Computed values

According to HSE06, AgKTe [P-6m2] has a cell volume per atom of 33.1 Å³ per atom.

At the PBEsol level, RuV2TiN2 [Imm2] shows a minimum optical phonon frequency ω_min at the Γ point (imaginary modes negative) of 134.0 1/cm.

At the r2SCAN+rVV10 level, black orthorhombic cesium lead iodide (-1.6% axial strain in the [100] direction) shows a strain energy per atom of 0.456 meV per atom and a σ (uniaxial, tension positive) of -0.208 GPa.

According to r2SCAN, GaPt4Ba [F-43m] (remark: without LO-TO splitting) has a highest optical phonon frequency at Γ of 202 1/cm.

According to r2SCAN, AlIn2Y2N5 [R-3m] has a heat of formation of -0.92 eV atom⁻¹.

According to LC-ωPBE, BiNbO4 [C2/c] (+1% biaxial strain in the (001) plane) has a minimum optical phonon frequency ω_min at the Γ point (imaginary modes negative) of 39.87 1/cm.

According to MACE-MPA-0 (machine-learned potential), InAgAuMg [F-43m] has a minimum optical phonon frequency ω_min at the Γ point (imaginary modes negative) of 67.93 1/cm.

According to GAM, Bi2SeS [R3m] has a D(E) averaged from about 0.2 eV below to about 0.2 eV above E_F of 0.457 states/eV per atom and a mean carrier speed at the Fermi energy of 5.448 10⁵ m/s.

According to PBEsol, AlCu2Ba [P6_3/mmc] has a heat of formation of -0.19 eV atom⁻¹.

In experiments on unstrained Cu (Fm-3m), the volume is 11.81 Å³/atom (diffraction). At the r2SCAN+D3(BJ)-ATM level, Cu [Fm-3m] (-1% uniaxial strain along [001]) shows a cell volume per atom of 11.3 Å³ per atom.

According to r2SCAN, Bi2Pd8PtNi [C2/m] (P = 6 GPa) (remark: without LO-TO splitting) has a highest optical phonon frequency at Γ of 212 1/cm.

At the r2SCAN level, ordered W0.5Mo0.5Si0.5Ge1.5 [Cm] (-0.5% axial strain in the [100] direction) (remark: without LO-TO splitting) shows a highest optical phonon frequency at Γ of 355 1/cm.

At the PBEsol level, Zn4Cd2SOTe4 [C2] shows a cell volume per atom of 24.8 Å³ per atom.

At the MGGAC level, VMgO2 [C2/m] (+2% [100] uniaxial strain, lateral dimensions fixed) shows a maximum site-projected spin moment of 2.555 μB.

At the PET-OMat-S+D3(BJ) (machine-learned potential) level, Sn3Si2Ge [Imm2] shows a bulk elastic modulus of 54 GPa.

At the PET-MAD-S 1.6+D3(BJ) (machine-learned potential) level, Cs2H2FI3 [Fmm2] (remark: without LO-TO splitting) shows a highest optical phonon frequency at Γ of 3296 1/cm.

At the PET-MAD-S 1.6+D3(BJ) (machine-learned potential) level, Se2Br [C2/m] shows a minimum optical phonon frequency ω_min at the Γ point (imaginary modes negative) of 36.04 1/cm.

According to HSE06, Zr2CuAs3 [P-4m2] has a minimum optical phonon frequency ω_min at the Γ point (imaginary modes negative) of 69.95 1/cm.

At the PBEsol level, ordered ZnS0.6Te0.4 [C2] (+3% axial strain in the [010] direction) shows a cell volume per atom of 22.5 Å³ per atom.

At the r2SCAN level, 2H-zinc sulfide (+1.5% axial strain in the [1-100] direction) shows a mean ε_trans of -0.426 %.

At the PBEsol level, CrRb2F5 [P4/mmm] (ε_biax = +4.5% in the (001) plane) shows a maximum zone-centre vibrational frequency of the computational cell of 621.1 1/cm, a maximum site-projected spin moment of 2.470 μB, a strain energy per atom of 9.666 meV per atom and a half-trace of the in-plane stress tensor (compression negative) of 1.721 GPa.

At the r2SCAN level, AlCuIr2 [Fm-3m] shows a cell volume per atom of 13.2 Å³ per atom.

At the r2SCAN level, ordered In0.5Al0.25Ga0.25Te [P1] shows a calculated lowest direct bandgap of 0.822 eV.

According to r2SCAN, CdRbAsF6 [P312] has a calculated bandgap of 4.61 eV.

According to r2SCAN, GaB2As3 [Imm2] has a cell volume per atom of 16.4 Å³ per atom.

At the SOGGA11 level, AuCa2P [Fm-3m] shows a bulk elastic modulus of 47 GPa.

At the HSE06+D3 level, YSeI [Pmmn] (ε_biax = -1% in the (001) plane) shows a unit-cell parameter a of 4.183 Å, a cell length b of 5.556 Å, a c of 9.315 Å, a density ρ of 4.522 g/cc, a ⟨d_NN⟩ of 2.877 Å and a shortest center-to-vertex distance in the I coordination polyhedron of 3.021 Å.

At the AM05 level, Cs2Pb2I5Br [Amm2] shows a heat of formation of -1.13 eV atom⁻¹.

At the PBEsol level, AlY3N4 [R3m] (remark: without LO-TO splitting) shows a highest optical phonon frequency at Γ of 732 1/cm.

At the PBEsol level, Hf2Nb2CN2 [Imm2] shows a bulk elastic modulus of 253 GPa.

According to r2SCAN+D3(BJ), tin sesquioxide [C2/m] has a unit-cell parameter a of 14.58 Å, a cell length b of 3.214 Å, a c of 7.920 Å, a density ρ of 6.013 g/cc, a ⟨d_NN⟩ of 2.072 Å and an interaxial angle β in the conventional cell of 121.8 °.

Experiment gives Mg2SiO4 (forsterite, Pnma) at ambient pressure an optical gap of 7.5 eV (single crystal, onset of absorption, possibly excitonic, band gap may be higher, optical transmission). According to PBE0, magnesium orthosilicate [Cmc2_1] (P = 20 GPa) has a calculated lowest direct bandgap of 8.572 eV.